{"compound": "Dy4GaSbS9", "space_group": "Aea2", "method": "vdW-DF2", "E_f [eV per atom]": -1.67}
{"compound": "gallium bromide (GaBr3)", "space_group": "P21/c", "method": "DFT-PBE", "E_f [eV per atom]": -0.84, "observed": "GaBr3 (phase not stated): formation enthalpy = -92.4 kcal/mol (298 K)"}
{"compound": "RbBa2P5O15", "space_group": "Pc", "method": "DFT-r2SCAN", "E_f [eV per atom]": -2.67}
{"compound": "tetragonal CsAuI3 perovskite", "method": "revPBE+D3", "E_f [eV per atom]": -0.66}
{"compound": "caesium manganese bromide (CsMnBr3)", "space_group": "P63/mmc", "method": "r²SCAN0", "E_f [eV per atom]": -1.80}
{"compound": "A15 Cr3Ir", "method": "RPBE", "E_f [eV per atom]": -0.08}
{"compound": "AlB2-type magnesium diboride", "space_group": "P6/mmm", "method": "RPBE", "E_f [eV per atom]": -0.12, "observed": "formation enthalpy = -55.66 kJ/mol, or -0.1923 eV/atom (calorimetry)"}
{"compound": "gamma-indium(II) selenide", "method": "PBE+D3", "E_f [eV per atom]": -0.48, "observed": "formation enthalpy = -118 kJ/mol (powder, 298 K, standard enthalpy from Barin's thermochemical tables)"}
{"compound": "SnGeS3", "space_group": "P21/c", "method": "r²SCAN+D3", "E_f [eV per atom]": -0.45}
{"compound": "C40 tantalum disilicide", "method": "DFT-PBEsol", "E_f [eV per atom]": -0.58, "observed": "formation enthalpy = -119.2 kJ/mol (hexagonal)"}
{"compound": "Sc2Co intermetallic", "space_group": "I4/mcm", "method": "BEEF-vdW", "E_f [eV per atom]": -0.24, "observed": "formation enthalpy = -80.2 kJ/mol (give or take 0.02, by direct synthesis calorimetry)"}
{"compound": "Mg2Cu", "space_group": "Fddd", "method": "vdW-DF2", "E_f [eV per atom]": -0.17, "observed": "formation enthalpy = -26.4 kJ/mol (powder, solution calorimetry in liquid tin)"}
{"compound": "tetragonal strontium acetylide", "space_group": "I4/mmm", "method": "DFT-HSE06", "E_f [eV per atom]": -0.01, "observed": "formation enthalpy = -84.5 kJ/mol (tetragonal, 298 K)"}
{"compound": "Ag2Nb(S2)(P2S6)", "space_group": "Pnma", "method": "optB88-vdW", "E_f [eV per atom]": -0.42}
{"compound": "barium gadolinium zinc oxide (BaGd2ZnO5)", "space_group": "Pnma", "method": "revPBE", "E_f [eV per atom]": -2.65}
{"compound": "TiBr4", "space_group": "Pa-3", "method": "PBE+D3", "E_f [eV per atom]": -1.14, "observed": "formation enthalpy = -620 kJ/mol"}